Simulation summary

Task: estimate the DFT-LDA result for the Al3PAs2 (100) surface (I-4m2, No. 119) (slab thickness = 7.9 Å).
Answer: calculated electronic band gap 1.09 eV

Q: What does PBE+D3(BJ) give for a nanosheet of copper monoiodide (P3m1, No. 156) (4 monolayers)?
A: The calculated electronic band gap is 1.71 eV.
As measured, bulk CuI (sphalerite, F-43m) has a band gap of 2.95 eV (298 K, direct).

Q: What does HSE give for the BiTaTe4 (100) surface (Pmn2_1, No. 31) (slab thickness = 7.7 Å)?
A: The calculated electronic band gap is 0.99 eV.

Q: What does r²SCAN give for TiTaCo6 (P4/mmm, No. 123)?
A: The calculated electronic band gap is 0.00 eV.

Q: What does GGA-PBEsol give for the dicesium oxide (001) surface (Pnnm, No. 58) (slab thickness = 10.5 Å)?
A: The calculated electronic band gap is 0.36 eV.
Experimentally, Cs2O (R-3m) has a band gap of 2.0 eV (n-type).

Q: What does HSE06@PBE give for lithium gallium disulfide (R3m, No. 160)?
A: The calculated electronic band gap is 2.08 eV.
As measured, LiGaS2 (orthorhombic Pna21) has a band gap of 4.15 eV (single crystal, optical absorption).

Task: estimate the r²SCAN result for MgZn3O4 (Cm, No. 8).
Answer: calculated electronic band gap 1.81 eV
In experiments on Mg0.25Zn0.75O (alloy, wurtzite, P63mc), the band gap is 3.8 eV (film, 300 K, optical absorption).

Task: estimate the optB86b-vdW result for Ta2NbCr3N6 (P31m, No. 157).
Answer: calculated electronic band gap 0.00 eV

Q: What does HSEsol give for a (100) thin film of silicon(IV) oxide (roughly 8 Å in thickness, outermost O sites occupied by Se)?
A: The calculated electronic band gap is 0.00 eV.

Q: What does vdW-DF-cx give for a nanosheet of In2SeS (P-3m1, No. 164) (3 monolayers)?
A: The calculated electronic band gap is 0.92 eV.

Task: estimate the GGA-PBE result for hafnium titanate (P-42_1m, No. 113).
Answer: calculated electronic band gap 2.29 eV
In experiments on HfTiO4 (orthorhombic, Pbcn), the optical gap is 3.42 eV (film, as deposited, indirect allowed transition, XPS Hf:Ti 0.48:0.52, optical absorption).

Task: estimate the GGA-PBEsol result for scandium orthoaluminate (R3c, No. 161).
Answer: calculated electronic band gap 4.63 eV